Computed values

| crystal | symmetry | system | functional | remark | result | observed |
|---|---|---|---|---|---|---|
| Ru3 Sc5 | P6<sub>3</sub>/mcm, No. 193 | - | PBE | - | density 5.752 g/cm³; average nearest-neighbor distance 2.702 Å; lattice parameter along the a axis 7.757 Å; length of lattice vector c 5.850 Å; Ru-site bond length averaged over the 11 nearest neighbours 2.923 Å | - |
| Fe2CoNiB2 | Fmm2 | +1.5% biaxial strain in the (001) plane | LDA | - | cell volume per atom 8.4 Å³ per atom | - |
| Zr3HfO8 | P-4m2 | - | PBEsol | - | cell volume per atom 11.0 Å³ per atom | - |
| Li12 Mo1 N8 Te1 | P-4m2, No. 115 | - | PET-OMat-S (machine-learned potential) | - | compression modulus 78 GPa | - |
| monoclinic ZrO2 | P21/c | +2.25% biaxial strain in the (001) plane | SevenNet-l3i5 (machine-learned potential) | - | cell volume per atom 12.5 Å³ per atom | unstrained ZrO2 (P21/c): volume = 11.74 Å³/atom (diffraction) |
| tin ditelluride | - | isolated sheet | r2SCAN | - | ionization potential 5.40 eV | - |
| rock-salt calcium sulphide | Fm-3m, No. 225 | - | PBE | without LO-TO splitting | ω<sub>max</sub>(Γ) 216 cm-1 | highest zone-centre phonon = 229 cm⁻¹ (single crystal, infrared reflection) |
| Al1 Ga1 N2 | P3m1, No. 156 | - | PBE | - | lowest zone-center optical phonon frequency (negative if imaginary) 116.2 cm-1; mean electronic dielectric constant ε<sub>∞</sub> 5.198; directionally averaged long-wavelength refractive index 2.280; n<sub>e</sub> − n<sub>o</sub> 0.037 | Al0.5Ga0.5N (alloy, P63mc): electronic permittivity = 4.4 (film, in the basal plane, infrared ellipsometry) |
| Re1 S3 Se1 W1 | P3m1, No. 156 | - | PBEsol | - | total magnetic moment per atom 0.00 Bohr magnetons per atom | - |
| Ga1 N4 Sc2 Y1 | I-4m2, No. 119 | cell parameters taken from YSc<sub>2</sub>InN<sub>4</sub> | PBE | - | calculated smallest direct gap 0.471 eV | - |
| gallium(III) arsenide | - | -3% (001) biaxial strain, out-of-plane dimension fixed | AM05 | - | m<sub>h</sub>* (harmonic average over directions) 0.070 m_e | unstrained GaAs (F-43m): hole mass = 0.45 m_e (300 K) |
| NaPt3B | P6/mmm | - | PBE | - | cell volume per atom 15.1 Å³ per atom | volume = 14.67 Å³/atom (diffraction) |
| InGaAlP3 | P63mc | - | PBEsol | - | cell volume per atom 21.9 Å³ per atom | - |
| Ge2SiN4 | Cc | -1.5% biaxial strain in the (001) plane | PBE+D3(BJ) | - | calculated smallest direct gap 2.954 eV | - |
| Ba3 O7 V2 | I4/mmm, No. 139 | cell parameters taken from Ba<sub>3</sub>Zr<sub>2</sub>O<sub>7</sub> | PBE | - | electronic density of states near the Fermi level (within about 0.4 eV) 0.339 states/eV per atom; near-E<sub>F</sub> spin polarization 92.90 % | - |
| Ge2 Mo1 Ru1 | P2<sub>1</sub>, No. 4 | - | LDA | - | electronic density of states near the Fermi level (within about 0.2 eV) 0.639 states/eV per atom | - |
| Ge1 Hf1 O6 Sr2 | Fm-3m, No. 225 | - | r2SCAN | - | electron effective mass 0.44 m_e | - |
| Be3 S3 Se1 Zn1 | R3m, No. 160 | - | r2SCAN | - | lowest zone-center optical phonon frequency (negative if imaginary) 70.92 cm-1; mean electronic dielectric constant ε<sub>∞</sub> 5.287; directionally averaged long-wavelength refractive index 2.299; n<sub>e</sub> − n<sub>o</sub> 0.020 | - |
| Sr2CaTeO6 | C2/m | - | PBEsol | - | Ca-site bond length averaged over the 6 nearest neighbours 2.266 Å | - |
| CuAl | R-3m | - | PET-MAD-S 1.6 (machine-learned potential) | - | enthalpy of formation -0.11 eV atom⁻¹ | CuAl (η2, C2/m): formation enthalpy = -39.9 kJ/mol |
| InGa2Al2P5 | Imm2 | -1.2% biaxial strain in the (010) plane | LDA | - | electron effective mass 0.36 m_e | - |
| MgIn | Pm-3m | - | LDA | - | electronic density of states near the Fermi level (within about 0.4 eV) 0.363 states/eV per atom | - |
| beta-Ag2Te | P21/c | -0.8% biaxial strain in the (010) plane | PBE | - | cell volume per atom 23.3 Å³ per atom | unstrained Ag2Te (P21/c): volume = 22.61 Å³/atom (diffraction) |
| Ga2 Ge2 Te5 | P-3m1, No. 164 | - | LDA | - | DOS at E<sub>F</sub> 0.420 states/eV per atom | - |